Computed values

HSE06+D3 predicts that a 2D slab of AgScP2Se6 (P-31c) (1-layer) has a calculated direct band gap of 2.750 eV.
r²SCAN predicts that a 2D slab of InSbO3 (R-3) (N = 2 layers) has a calculated direct band gap of 3.575 eV.
HISS predicts that the (001) face of MgBaS2 (Pnma) (d_slab = 13.8 Å) (remark: doubtful: the cell's symmetry or starting geometry may have kept it from a lower structure) has a calculated direct band gap of 3.618 eV.
HISS predicts that the (100) surface of AcZnPO (P4/nmm) (18.3 Å film) has a calculated direct band gap of 1.918 eV.
LDA gives the (010) surface of Bi4S5Se (C2/m) (6.1 Å film) a calculated direct band gap of 0.749 eV.
LDA predicts that a sheet of CaPS3 (C2/m) (2 layers) has a calculated direct band gap of 2.314 eV.
HSE06 gives PtFr2H2 (I4/mmm) a calculated direct band gap of 2.036 eV and an orientationally averaged effective hole mass (harmonic average) of 1.067 m0.
HSE06 predicts that the (001) surface of Sr4Ag (I4/m) (4.0 Å film) (remark: doubtful) has a calculated direct band gap of 0.341 eV.
HSE06 gives Sn4CdSe5 (I4/m) (remark: doubtful: the cell's symmetry or starting geometry may have kept it from a lower structure) a calculated direct band gap of 0.510 eV and an orientationally averaged effective hole mass (harmonic average) of 0.228 m0.
r²SCAN gives the (11-20) face of Sc4C2SSe (P-6m2) (d_slab = 6.9 Å) a calculated direct band gap of 1.354 eV.
LDA gives a slab model of the (100) surface of Al2CaTe4 (thickness ≈ 12 Å, indices referred to the ordered cell, Se substituted for the outermost Te) a calculated direct band gap of 1.822 eV.
When bulk HfO2 (phase not stated) is measured, the smallest direct gap is 5.9 eV. HISS+SOC gives the (010) face of orthorhombic-I HfO2 (d_slab = 5.0 Å) a calculated direct band gap of 6.143 eV.
HSE12 predicts that the (001) face of CsC2N5 (C2/c) (d_slab = 12.0 Å) has a calculated direct band gap of 6.098 eV.
LDA gives the (100) surface of CsNaZnS2 (C2/c) (10.0 Å film) a calculated direct band gap of 1.549 eV.
HSE06 predicts that FrAt (Pm-3m) has a calculated direct band gap of 3.475 eV.
HSE06 predicts that the (010) surface of Y2CrMoCSi2 (Cm) (3.7 Å film) (remark: doubtful) has a calculated direct band gap of 0.246 eV.
N12-SX gives Cd3Hg2SeTe4 (R3m) a calculated direct band gap of 0.543 eV.
HISS+SOC gives the (010) face of LaAcS4 (Cm) (d_slab = 7.7 Å) a calculated direct band gap of 3.072 eV.
Experiment gives Ba3GeO (Pnma) an optical gap of 0.58 eV (at an unstated temperature, by diffuse reflectance, on a polycrystal). GGA-PBEsol predicts that the (100) face of orthorhombic antiperovskite Ba3GeO (d_slab = 7.5 Å) (remark: doubtful: the gap is so narrow that the bands may be crossed or inverted) has a calculated direct band gap of 0.196 eV.
N12-SX gives the (110) surface of BaSrSi (F-43m) (5.5 Å film) a calculated direct band gap of 0.789 eV.
HSEsol predicts that a slab model of the (010) surface of Cu2SiS3 (thickness ≈ 11 Å, indices referred to the ordered cell, Se substituted for the outermost S) has a calculated direct band gap of 1.129 eV.
LDA predicts that the (100) face of TiGeO4 (I-4m2) (d_slab = 9.3 Å) has a calculated direct band gap of 2.728 eV.
HISS gives ZnTl2F4 (I4/mmm) a calculated direct band gap of 5.328 eV.
HSE06 predicts that the (010) face of Al2In2PSb3 (Cm) (d_slab = 6.6 Å) has a calculated direct band gap of 0.903 eV.
HSE06@PBE gives Ga3InP2As2 (Cm) a calculated direct band gap of 1.457 eV.
HSE06 gives the (010) face of AlCuSSe (Cc) (d_slab = 15.3 Å) a calculated direct band gap of 2.868 eV.
sX-LDA gives the (100) face of AuFrSe (Cmcm) (d_slab = 3.6 Å) a calculated direct band gap of 1.764 eV.
HSE06 gives the (100) face of Zn2HgSSe2 (I-4m2) (d_slab = 6.0 Å) a calculated direct band gap of 2.065 eV.
evGW0@r²SCAN gives the (0001) face of Li3As (P63/mmc) (d_slab = 11.7 Å) a calculated direct band gap of 2.598 eV.
GGA-PBEsol gives the (100) face of CdBa2Sb2 (Cmc21) (d_slab = 9.7 Å) a calculated direct band gap of 0.684 eV.
Experiment gives bulk InLiS2 (Pna21) a band gap of 3.57 eV (298 K). MVS predicts that the (100) face of orthorhombic InLiS2 (d_slab = 3.4 Å) has a calculated direct band gap of 3.465 eV.
HSE06 predicts that the (10-10) face of rhombohedral NaN3 (d_slab = 8.4 Å) has a calculated direct band gap of 2.865 eV.